Calculated properties

With r2SCAN, we obtain for a (0001) slab of Co-Pt-Ni compound Co2PtNi3 in R-3m (slab thickness = 6.2 Å) an average distance from each atom to its closest neighbor of 2.482 Å, a film thickness measured between the outermost atomic centers of 4.198 Å and a minimum distance between any two atoms of 2.472 Å.
Calculations on Al2B4SbPAs4 in Cm with r2SCAN yield a cell volume per atom of 16.9 Å³ per atom.
With MACE-MPA-0 (machine-learned potential), we obtain for a (11-20) slab of yttrium copper silicide (YCuSi) in P6_3/mmc (slab thickness = 4.1 Å) a specific surface energy of 1.48 J/m2.
Calculations on a neutral vacant Sb site (Va_{Sb}) in a sheet of SbAsO3 (calculated in a cell of 30 atoms) with PBEsol yield a M_tot per cell of 1 Bohr magnetons and a maximum local spin moment of 0.223 Bohr magnetons.
Calculations on the Ta-Nb-Ru compound Ta4Nb4Ru in I4/mmm with r2SCAN yield a DOS within ~0.4 eV of EF of 0.993 states/eV per atom and a mixing energy relative to Ta8Ru and Nb8Ru in the I4/mmm structure of 26.74 meV/atom.
With optB88-vdW, we obtain for a (100) slab of Ni-Au-Ga compound Ni2AuGa (≈9-Å-thick layer with the outermost Ni substituted by Pt, indices in the ordered crystal's lattice basis) an E_vac − EF of 4.95 eV.
With r²SCAN+rVV10, we obtain for VRu2Ni in P4/mmm a DOS within ~0.4 eV of EF of 0.769 states/eV per atom.
With PBEsol, we obtain for palladium telluride (Pd2Te3) in C2/m a DOS within ~0.4 eV of EF of 0.429 states/eV per atom.
With vdW-DF2, we obtain for titanium iron arsenide (Ti2Fe3As2) in R3m a shear modulus (VRH average) of 75.59 GPa, a polycrystalline Young's modulus (Hill) of 194.4 GPa, a C11 of 259.6 GPa and a C12 of 99.45 GPa.
Calculations on the Nb-Cu-Ni-Al compound Nb8CuNi3Al12 in R-3m with r2SCAN yield a crystal density of 6.083 g cm⁻³, an average distance from each atom to its closest neighbor of 2.588 Å, an a of 10.22 Å, a c-axis lattice parameter of 11.83 Å, an average bond length from Cu to its 6 closest atoms of 2.494 Å and an average bond length from Ni to its 6 closest atoms of 2.451 Å.
Calculations on a neutral Rh self-interstitial (Rh_{i}) in Zr-Rh-Al compound ZrRhAl5 in P4/mmm (calculated in a cell of 28 atoms) with BLYP yield a DOS within ~0.4 eV of EF of 0.305 states/eV per atom.
Calculations on a neutral vacant Te site (Va_{Te}) (site 1 of 2) in Sc6Si2Te3Se in P-1 (36-atom supercell, referenced to the pure elements) with PBEsol yield an E_f of 3.44 eV.
Calculations on a (11-20) slab of Co-Ni compound Co2Ni7 in P-31m (slab thickness = 4.2 Å) with HSE06 (remark: doubtful: the run may have ended in a false, metastable or unconverged electronic or spin state) yield a DOS within ~0.2 eV of EF of 0.193 states/eV per atom, a spin polarization near EF of 18.84 % and a maximum local spin moment of 2.105 Bohr magnetons.
Calculations on Sb2Se2Te in R-3m with N12-SX yield a computed largest energy gap near the Fermi level of 0.877 eV and a computed occupied-unoccupied gap of 0.877 eV.
Calculations on a (11-20) slab of Fe-Co-Ni compound FeCo3Ni2 in P3m1 (slab thickness = 3.7 Å) with HSE06 yield a computed VBM–CBM gap of 0.00 eV.
With r2SCAN, we obtain for V5InBC in Imm2 an average bond length from B to its 7 closest atoms of 2.178 Å.
Calculations on a neutral Sb antisite on the Ga site (Sb_{Ga}) (site 4 of 7) in Ga7As3Sb4 in Cm (calculated in a cell of 42 atoms) with r²SCAN+D3(BJ) (remark: doubtful) yield a M_tot per cell of 0.138 Bohr magnetons and a maximum local spin moment of 0.026 Bohr magnetons.
With PBEsol, we obtain for a neutral Ag antisite on the Co site (Ag_{Co}) (next to 3 Ag, 8 Co and 1 Cu) in Co-Ag-Cu compound Co6AgCu in C2/m (calculated in a cell of 32 atoms) a mean radial displacement of the defect's first coordination shell (positive outward) of 0.084 Å and a largest host-atom relaxation distance of 0.137 Å.
With HSE06, we obtain for a neutral vacant Mg site (Va_{Mg}) in Sr-Mg-Zn-Bi compound Sr2MgZnBi4 in C2 (32-atom supercell, referenced to the pure elements) (remark: doubtful: it includes the strain energy of another functional's geometry) an E_f of 1.51 eV.
Calculations on RuNi2Ga3 in P4/mmm with PBEsol (remark: without LO-TO splitting) yield an ω_max(Γ) of 244 cm-1.
When ZnP2 (P43212) is measured, the band gap is 2.22 eV (roughly, an indirect gap, at 4.2 K, by optical absorption, on a single crystal). With HISS, we obtain for a (100) slab of zinc diphosphide (ZnP2) in Pna2_1 (slab thickness = 9.2 Å) a computed VBM–CBM gap of 2.35 eV.
Experiment gives TaMoN (P4/nmm) a = 3.081, c = 7.8 Å (diffraction). With r2SCAN, we obtain for tantalum molybdenum nitride (TaMoN) in P4/nmm an a of 3.077 Å and a c-axis lattice parameter of 7.816 Å.
Calculations on the Zr-Ti-Pt compound ZrTi4Pt in Cmmm with r2SCAN yield a cell volume per atom of 17.5 Å³ per atom.
With rVV10, we obtain for ordered ZrSe0.75Te1.25 in Pm a cell volume per atom of 29.5 Å³ per atom.